Q: What does LDA give for Pt₃Rb₂S₄ (Fmmm, no. 69)?
A: The electron effective mass m* is 0.81 m₀.

Q: What does MACE-MPA-0 (machine-learned potential) give for InAg₄Pt (P6̄m2, no. 187) (remark: without LO-TO splitting)?
A: The highest-frequency Γ mode without LO–TO splitting is 163 cm-1.

Q: What does HSE06 give for Mg2PN3 (Cmc21)?
A: The longest N bond length in the first coordination shell is 1.684 Å.

Task: estimate the MS-PBEl result for carbon diselenide (Pa3̄, no. 205) (at p = 1.5 GPa).
Answer: hole effective mass (harmonic mean over directions) 0.936 m₀

Task: estimate the PBEsol result for ordered Sn₀.₂₅Si₀.₇₅O₂ (Immm, no. 71) (-2.25% [100] uniaxial strain).
Answer: average volume per atom 8.9 Å^3/atom

Task: estimate the PET-MAD-S 1.6 (machine-learned potential) result for LuB2C2 (P4/mbm).
Answer: heat of formation -0.54 eV per atom

Task: estimate the WC result for ilmenite nickel titanium oxide (at p = 12 GPa).
Answer: magnetization M 0.40 μB/atom
In the lab, NiTiO3 (R-3) at ambient pressure shows a saturation moment per atom of 0.446 μB (in a saturating field, 1.5 K, pulsed-field magnetisation).

Task: estimate the SCAN result for ordered LaAs₀.₈Sb₀.₂ (I4/mmm, no. 139) (biaxial ε∥ = -0.75%, (001) plane).
Answer: DOS within ~0.2 eV of EF 0.055 states/eV per atom

Q: What does PBEsol give for GaPd₃ (P6₃/mmc, no. 194)?
A: The computed VBM–CBM gap is 0.00 eV.

Task: estimate the r2SCAN result for Mn₃TaZr₂ (P4/mmm, no. 123) (-0.8% [001] uniaxial strain) (remark: doubtful).
Answer: spin polarisation in the vicinity of the Fermi level -37.14 %

Q: What does PBEsol give for Cu₂CdCo₆Si₃ (Cmmm, no. 65)?
A: The average volume per atom is 11.1 Å^3/atom.

Task: estimate the B3PW91 result for ordered Cs₀.₅Rb₀.₅Br₀.₅I₀.₅ (P4/mmm, no. 123) (-3% uniaxial deformation along [100], cell otherwise fixed).
Answer: computed lowest direct bandgap 5.443 eV

Q: What does rev-vdW-DF2 give for C₂H₂Cl₄ (P2₁/c, no. 14)?
A: The computed VBM–CBM gap is 5.03 eV.

Q: What does RS-DDH give for 4H-germanium carbide (P6₃mc, no. 186) (-4.5% uniaxial deformation along [0001], cell otherwise fixed)?
A: The computed lowest direct bandgap is 3.667 eV.

Task: estimate the r2SCAN result for NiTa₄ (I4/m, no. 87).
Answer: DOS within ~0.2 eV of EF 1.045 states/eV per atom

Q: What does HSE06+D3(BJ) give for C₅H₈BrIN₂OTe (P1̄, no. 2) (remark: without LO-TO splitting)?
A: The highest-frequency Γ mode without LO–TO splitting is 3433 cm-1.

Q: What does HSE12 give for ordered PbSe₀.₅Te₀.₅ (R3̄m, no. 166)?
A: The computed VBM–CBM gap is 1.14 eV.
In the lab, PbSe0.5Te0.5 (alloy, Fm-3m) shows a band gap of 0.3 eV (300 K, optical gap).

Q: What does PBEsol give for Pb₄AlCu₃Ca₂ (P4̄m2, no. 115)?
A: The computed VBM–CBM gap is 0.00 eV.

Q: What does PBEsol give for LiK₂As (Cmcm, no. 63)?
A: The wavenumber of the lowest-lying optical phonon at the Brillouin zone centre (negative if imaginary) is 69.48 cm-1.

Task: estimate the PBEsol result for ordered ZrSi₁.₅Ge₀.₅ (Amm2, no. 38) (with the lattice vectors of W₂Si₃Ge).
Answer: DOS within ~0.2 eV of EF 0.522 states/eV per atom

Q: What does MACE-MPA-0 (machine-learned potential) give for ordered Y₂S₀.₅Te₂.₅ (C2/m, no. 12)?
A: The GH is 17.37 GPa, the modulus of elasticity (Hill average) is 43.55 GPa, the ν_VRH is 0.253, the aggregate compressional wave velocity VP is 3.218 km s⁻¹, the transverse elastic wave velocity in the polycrystal is 1.849 km s⁻¹ and the θD from elastic constants is 189.6 K.

Task: estimate the r2SCAN result for Mn₃Mg₄S₆Se (R3m, no. 160) (remark: doubtful).
Answer: electron effective mass m* 5.68 m₀

Task: estimate the r2SCAN-L result for CaAgTe2 (P4/mmm).
Answer: DOS within ~0.2 eV of EF 0.527 states/eV per atom and average vF 4.842 10⁵ m/s

Task: estimate the r2SCAN result for CoFe₄Mn₄ (I4/mmm, no. 139) (remark: doubtful: it includes the strain energy of another functional's geometry).
Answer: heat of formation 0.23 eV per atom